{"compound": "Ni2TiAl", "space_group": "Fm-3m", "method": "B3LYP", "average volume per atom [Å^3/atom]": 12.8}
{"compound": "eitelite Na2Mg(CO3)2", "method": "BEEF-vdW", "a [angstrom]": 4.997, "c-axis lattice parameter [angstrom]": 16.754, "experimental value": "a = 4.942, c = 16.406 Å (single crystal, single-crystal X-ray diffraction)"}
{"compound": "Ti2AlN MAX phase", "method": "B3LYP", "a [angstrom]": 2.994, "c-axis lattice parameter [angstrom]": 13.598, "experimental value": "a = 2.999, c = 13.65 Å"}
{"compound": "δ-tantalum nitride", "system": "single point on the r2SCAN geometry", "method": "RPA", "binding energy per atom relative to free atoms [eV per atom]": 7.37, "experimental value": "TaN (hexagonal, P-62m): cohesive energy 7.8 eV per atom (atomization enthalpy at 298 K, thermochemical cycle)"}